{"compound": "MnPtSb", "space_group": "F-43m", "system": "(110) surface, 11.0 Å film", "method": "DFT (LDA)", "net magnetization [Bohr magnetons per atom]": 1.34}
{"compound": "Fe3Co2Ni", "space_group": "P4/mmm", "method": "DFT-PBEsol", "net magnetization [Bohr magnetons per atom]": 2.11}
{"compound": "Fe2SnSi", "space_group": "#187", "method": "DFT-PBEsol", "net magnetization [Bohr magnetons per atom]": 0.64}
{"compound": "V2CO2", "space_group": "#119", "system": "ultrathin sheet, 3-layer slab", "method": "PBE+D3(BJ)", "net magnetization [Bohr magnetons per atom]": 0.15}
{"compound": "NiAs-type CrTe(11-20)", "space_group": "#194", "system": "8.1 Å thick layer", "method": "DFT-PBE", "net magnetization [Bohr magnetons per atom]": 1.98}
{"compound": "B20 MnSi", "method": "DFT-PBE", "net magnetization [Bohr magnetons per atom]": 0.49, "experiment": "saturation moment per atom = 0.2 μB (cubic B20, single crystal, SQUID magnetometry)"}
{"compound": "CoAl4", "space_group": "#166", "method": "PW91", "net magnetization [Bohr magnetons per atom]": 0.11}
{"compound": "MnNiTe2", "space_group": "#164", "method": "DFT-PBE", "net magnetization [Bohr magnetons per atom]": 0.84}
{"compound": "Pt3Zn2Ni", "space_group": "#12", "method": "DFT-PBE", "net magnetization [Bohr magnetons per atom]": 0.11}
{"compound": "PbMnCl2I2", "space_group": "P2/m", "system": "sheet, 1 layer", "method": "PBE+D3(BJ)", "net magnetization [Bohr magnetons per atom]": 0.83}
{"compound": "CoPt2NiSi2(11-20)", "space_group": "#160", "system": "5.7 Å thick layer", "method": "DFT-PBEsol", "net magnetization [Bohr magnetons per atom]": 0.13}
{"compound": "FeNiB2", "space_group": "Amm2", "method": "DFT-PBEsol", "net magnetization [Bohr magnetons per atom]": 0.24}
{"compound": "Mn2GaAl", "space_group": "Pmmm", "method": "DFT (r2SCAN)", "net magnetization [Bohr magnetons per atom]": 1.34}
{"compound": "NbMnGe", "space_group": "#189", "method": "DFT-PBE", "net magnetization [Bohr magnetons per atom]": 0.26}
{"compound": "MnFe2Co2(001)", "space_group": "#71", "system": "18.4 Å thick layer", "method": "DFT-PBEsol", "remark": "doubtful", "net magnetization [Bohr magnetons per atom]": 0.89}
{"compound": "CoPdNi", "system": "(11-20) slab, approximately 8 Å thick, with Fe on the outermost Pd sites", "method": "PW91", "net magnetization [Bohr magnetons per atom]": 1.27}
{"compound": "PdNi5", "system": "(100) film, about 8 Å thick ({110} on the underlying cubic axes), with Pt for the outermost Ni", "method": "DFT-PBEsol", "net magnetization [Bohr magnetons per atom]": 0.48}
{"compound": "Fe2AsCl", "space_group": "P4mm", "method": "DFT (LDA)", "net magnetization [Bohr magnetons per atom]": 1.17}
{"compound": "RuMnO4(010)", "space_group": "#65", "system": "6.4 Å thick layer", "method": "DFT-PBE", "remark": "doubtful", "net magnetization [Bohr magnetons per atom]": 0.20}
{"compound": "Co(111)", "space_group": "#225", "system": "16.0 Å thick layer", "method": "DFT-PBE", "net magnetization [Bohr magnetons per atom]": 1.64}
{"compound": "Cu2MnSn", "space_group": "Cmcm", "method": "WC", "net magnetization [Bohr magnetons per atom]": 0.81, "experiment": "Cu2MnSn (Fm-3m): saturation moment per atom = 1.02 μB (printed as average moment per Mn atom)"}
{"compound": "FeCoNi", "system": "(100) slab, ~12 Å thick ({0001} of the parent hexagonal lattice)", "method": "DFT (LDA)", "net magnetization [Bohr magnetons per atom]": 1.20}
{"compound": "CoAg", "space_group": "P-6m2", "system": "(11-20) surface, 5.4 Å film", "method": "DFT-PBE", "net magnetization [Bohr magnetons per atom]": 0.88}
{"compound": "PtFe", "system": "(110) slab, approximately 8 Å thick, with Co on the outermost Fe sites", "method": "DFT-PBEsol", "net magnetization [Bohr magnetons per atom]": 1.42}